Formula & Symmetry & System & experiment & Method & Remark & Result \\
\hline
Fe2 Ni5 Pd5 & Pmmm & ordering with Pmmm symmetry, 67% of pairs unlike & - & BEEF-vdW & - & density of states within about 0.4 eV of the Fermi level 0.979 states/eV per atom; spin polarisation near the Fermi level -62.15 %; largest spin moment on one atom 3.152 μB \\
H6InGaN2F6 & Cm & +1% biaxial strain in the (001) plane & - & DFT-r2SCAN & - & electron effective mass 0.55 m_e \\
Cu5 Ni1 Rh4 & P3m1 & (0001) plane strained biaxially by +1% & - & DFT (LDA) & - & density of states within about 0.2 eV of the Fermi level 1.095 states/eV per atom; spin polarisation near the Fermi level -11.45 %; largest spin moment on one atom 0.553 μB \\
diindium selenide (In2Se) & Fmm2 & same cell size and shape as In2Te & - & DFT-r2SCAN & - & density of states within about 0.2 eV of the Fermi level 0.134 states/eV per atom \\
Hf2RuGe2 & P4/mbm & - & - & HSE12 & - & volume 16.9 Å³/atom \\
ordered Sn0.25Ge0.5Si0.25Se2 & P-4 & - & - & DFT-PBEsol & - & formation energy -0.28 eV/atom \\
Fe2 Pd3 & Cmcm & two-up, two-down spin sequence & - & DFT-PBEsol & - & magnetic moment 0.00 μB/atom \\
caesium auride (CsAu) & Pm-3m & at 4 GPa & - & DFT-PBEsol & without LO-TO splitting & highest zone-center phonon 84 cm-1 \\
Hf1 Po1 Se4 & P2/m & - & - & rVV10 & - & volume 28.3 Å³/atom \\
Nb6Co7 μ phase & - & - & - & DFT (LDA) & - & calculated band gap 0.00 eV \\
Al3 Cu2 Lu1 & P6/mmm & - & - & DFT-HSE06 & - & density of states within about 0.2 eV of the Fermi level 0.205 states/eV per atom \\
I6 Rb2 Ru1 & Fm-3m & - & - & MS2 & - & largest spin moment on one atom 1.360 μB \\
Mo5 Ta1 Ti1 W1 & I4mm & - & - & PET-OMat-S (machine-learned potential) & - & bulk modulus 231 GPa \\
Ag1 Cu1 O4 Se1 & I-4 & same cell size and shape as AgCuSO4 & - & SCAN & - & density of states within about 0.2 eV of the Fermi level 0.222 states/eV per atom \\
indium monoiodide (InI) & Fm-3m & - & InI (Cmcm): volume = 37.20 Å³/atom (diffraction) & DFT-r2SCAN & - & volume 42.4 Å³/atom \\
C8H4As2 & P21/c & - & - & HSE06+D3 & - & calculated smallest direct gap 1.614 eV \\
Se10 Sn2 Ti1 Zr2 & P3m1 & - & - & HSE03 & - & calculated smallest direct gap 0.838 eV \\
elemental fluorine (F) & Fmmm & - & - & HSE06+D3 & doubtful & hole mass (harmonic mean over directions) 4.327 m_e \\
Ag2 Cu4 In2 Ni1 & C2/m & - & - & DFT-PBEsol & - & bulk modulus 130 GPa \\
Br2 Cl4 K2 Mn1 & I4/mmm & +2.4% [001] uniaxial strain & - & N12 & - & volume 27.7 Å³/atom \\
Cu3Co4Ru & Cm & on the lattice of Rh3Co4Ru & - & DFT-HSE06 & - & magnetic moment 1.17 μB/atom \\
C5H5NTe3 & P-1 & - & - & rVV10 & - & shear modulus (Hill average) 6.24 GPa; Young's modulus (Hill average) 16.09 GPa; Poisson's ratio (Hill average) 0.289 \\
Ba2 Co1 Cu2 O2 Se2 & I4/mmm & - & - & SevenNet-l3i5 (machine-learned potential) & - & bulk modulus 62 GPa \\
Co2 Ni1 W1 & P4/mmm & - & - & r2SCAN+rVV10 & - & mean Fermi velocity 2.447 10⁵ m/s \\
τ-MnAl & P4/mmm & - & - & DFT-r2SCAN & - & magnetic moment 1.35 μB/atom \\
N4 Sc2 Ta1 Zr1 & P2/m & - & - & DFT-r2SCAN & - & density of states within about 0.2 eV of the Fermi level 0.274 states/eV per atom \\
YIr2P2 & P4/nmm & - & - & DFT-HSE06 & doubtful: it includes the strain energy of another functional's geometry & formation energy -1.20 eV/atom \\
ZnGa2Po4 & Ama2 & - & - & DFT-r2SCAN & doubtful: it includes the strain energy of another functional's geometry & energy relative to the I-4 order 14.48 meV/atom \\
C8H8N2O2 & C2/c & - & - & r2SCAN+D3(BJ) & - & electron effective mass 2.20 m_e \\
mercuric tungstate (HgWO4) & Cmcm & - & HgWO4 (C2/c): volume = 13.47 Å³/atom (295 K, diffraction) & DFT-HSE06 & - & volume 13.5 Å³/atom \\
As1 Bi1 Tl2 & I-42d & (110) plane strained biaxially by +2.4% & - & DFT-r2SCAN & - & density of states within about 0.2 eV of the Fermi level 0.149 states/eV per atom; energy relative to the unstrained cell 7.945 meV/atom; mean in-plane stress, positive in tension 1.438 GPa \\
Ni3 S1 & C2/m & at 10 GPa & - & DFT-r2SCAN & - & longest distance from Ni to its first shell of neighbours 2.554 Å; change in volume -5.352 % \\